First-principles data

Crystal & Space group & System & Functional & net spin moment [Bohr magnetons per atom] & measured \\
\hline
rhombohedral FePd & R$\bar{3}$m, no. 166 & - & PBE & 1.58 & Fe0.5Pd0.5 (alloy, Fm-3m): saturation moment per atom = 1.586 μB \\
hexagonal CrN & P6$_{3}$/mmc, no. 194 & constrained to the WN lattice & rSCAN & 1.50 & - \\
tetragonal FeAg & P4/mmm, no. 123 & - & rSCAN & 1.51 & - \\
tetragonal Fe$_{3}$Co$_{2}$Ni & P4/mmm, no. 123 & - & r2SCAN & 2.23 & - \\
MnWSb2 & P-3m1 & at 3 GPa & LAK & 0.86 & - \\
triclinic Pb$_{2}$VO$_{2}$F$_{5}$ & P$\bar{1}$, no. 2 & - & PBE+U & 0.00 & - \\
half-Heusler ErNiSb & F-43m & - & PBE & 0.93 & - \\
monoclinic NbMo$_{2}$CrN$_{4}$ & P2/m, no. 10 & -1.5% isotropic strain within the (100) plane & PBE & 0.05 & - \\
tetragonal MoNi & P4/mmm, no. 123 & - & PBE & 0.04 & - \\
L10-ordered MnGa & - & at 3 gigapascals & r2SCAN+rVV10 & 1.38 & - \\
rhombohedral CdNiO$_{2}$ & R$\bar{3}$m, no. 166 & - & PBEsol & 0.50 & - \\
hexagonal CrNbN$_{2}$ & P$\bar{6}$m2, no. 187 & - & PBE & 0.15 & - \\